First-principles data

TiV₃Te₈ (space group R3̄m), spin-parallel state
functional: rVV10
DOS near EF (about ±0.4 eV): 0.712 states/eV per atom
spin polarization around the Fermi energy: 48.78 %
largest local magnetic moment (spin contribution): 1.309 μ_B

Na2PtS2 (space group Immm)
functional: optPBE-vdW
lowest zone-center optical phonon frequency (negative if imaginary): 88.35 cm^-1

In₂ZrCl₆ (space group R3̄), constrained to the In₂ZrBr₆ lattice
functional: r²SCAN+rVV10
directional harmonic mean hole mass ⟨1/mh*⟩⁻¹: 1.060 m_e

V3WFe2 (space group P4/mmm), on the lattice of Ta3WFe2
functional: DFT-r2SCAN
remark: doubtful
net spin moment: 0.18 μ_B/atom

NiCu3Ru5 (space group Imm2), -0.5% biaxial strain in the (001) plane
functional: DFT-r2SCAN
longest Ru–X distance (X = first-shell neighbor): 2.695 Å
strain component in the direction normal to (001): 0.460 %

Nb4Ni3 (space group P6/mmm)
functional: PET-OMat-S (machine-learned potential)
formation energy: -0.18 eV/atom

NaLuRhSb (space group P4₂22)
functional: DFT-PBEsol
formation energy: -0.38 eV/atom

FeCuAl (space group P4/nmm), spin-parallel state
functional: PBEsol+SOC
largest local magnetic moment (spin contribution): 1.957 μ_B
maximum absolute local orbital moment: 0.046 μ_B

ordered Cs₀.₅K₂.₅P (space group P3m1), constrained to the RbK₅P₂ lattice
functional: DFT-PBEsol
calculated energy band gap: 0.22 eV

orthorhombic dinickel silicide, +2% uniaxial deformation along [010]
functional: DFT-PBEsol
mean atomic volume: 10.7 Å^3/atom
experiment: unstrained Ni2Si (Pnma): volume 10.87 Å³/atom (diffraction)

CoNi₄Cu₃ (space group P2/m), (001) plane strained biaxially by +1%
functional: DFT-PBEsol
net spin moment: 0.42 μ_B/atom

Ca4HfPtO8 (space group P2/m), -4.5% biaxial strain in the (010) plane
functional: r²SCANh
calculated energy band gap: 2.13 eV

In₃GaTeSe₃ (space group Pm), Pm ordering, 28% unlike pairs
functional: PET-OMAD-S+D3(BJ) (machine-learned potential)
formation energy: -0.36 eV/atom

AgPtAu₆ (space group I4/mmm), (110) plane strained biaxially by +1.5%
functional: DFT-PBEsol
⟨σ∥⟩ (tension positive): 2.163 GPa

Sr₂Mg₂ZnIn₃Si₄ (space group Cm)
functional: DFT-PBEsol
formation energy: -0.17 eV/atom

Hf₃Ta₄N₇ (space group C2/m)
functional: DFT-HSE06
formation energy: -1.32 eV/atom

InGaMgSe4 (space group R3m)
functional: DFT-HSE06
calculated direct band gap: 0.491 eV
directional harmonic mean hole mass ⟨1/mh*⟩⁻¹: 0.473 m_e

chalcopyrite CuGaS2 (space group I-42d), -2.4% biaxial strain in the (110) plane
functional: PET-OMAD-S (machine-learned potential)
strain energy per atom: 10.06 meV atom⁻¹
⟨σ∥⟩ (tension positive): -3.731 GPa

M'-LuTaO4 (space group P2/c), -1% biaxial strain in the (100) plane
functional: DFT-PBEsol
mean atomic volume: 11.6 Å^3/atom
experiment: unstrained LuTaO4 (P2/c): volume 11.92 Å³/atom (diffraction)

Ru₃Co₂Ag₅ (space group R3̄m)
functional: DFT-PBEsol
calculated energy band gap: 0.00 eV

WMo₂S₆ (space group P6̄m2)
functional: DFT (LDA)
remark: doubtful: it includes the strain energy of another functional's geometry
formation energy: -1.07 eV/atom

Ti5Ir (space group Cmmm)
functional: vdW-DF
remark: doubtful: it includes the strain energy of another functional's geometry
structural energy difference relative to the C2/m form: 8.47 meV atom⁻¹

Pb₄SrTe₅ (space group R3̄m), (0001) plane strained biaxially by +1.6%
functional: PBE0
calculated direct band gap: 2.101 eV

Pt3Ni4Sn (space group C2/m)
functional: r²SCAN+rVV10
remark: doubtful: it includes the strain energy of another functional's geometry
formation energy: -0.15 eV/atom

Ag₂Cu₄Pt (space group Imm2)
functional: DFT-PBEsol
mean atomic volume: 13.5 Å^3/atom

NaCa₂GaO₄ (space group I4̄2m)
functional: DFT-r2SCAN
electron effective mass m*: 0.40 m_e

Cu₂MoSe₄ (space group Ama2)
functional: rev-vdW-DF2
mean atomic volume: 19.7 Å^3/atom

Hf₂Ge (space group I4/mcm), (110) plane strained biaxially by -0.8%
functional: DFT-r2SCAN
mean atomic volume: 19.0 Å^3/atom

SrGeBr₆ (space group Fm3̄m)
functional: SevenNet-0 (machine-learned potential)
formation energy: -1.16 eV/atom

NaYCo₄O₈ (space group F4̄3m), (001) plane strained biaxially by -3%
functional: DFT-r2SCAN
remark: doubtful
directional harmonic mean hole mass ⟨1/mh*⟩⁻¹: 7.242 m_e

TaNi7 (space group Fm-3m), on the lattice of CrNi7
functional: DFT-PBEsol
DOS near EF (about ±0.2 eV): 1.226 states/eV per atom
spin polarization around the Fermi energy: -19.25 %
largest local magnetic moment (spin contribution): 0.259 μ_B

Co₃Ni₃Cu (space group Cm)
functional: DFT-r2SCAN
mean atomic volume: 10.7 Å^3/atom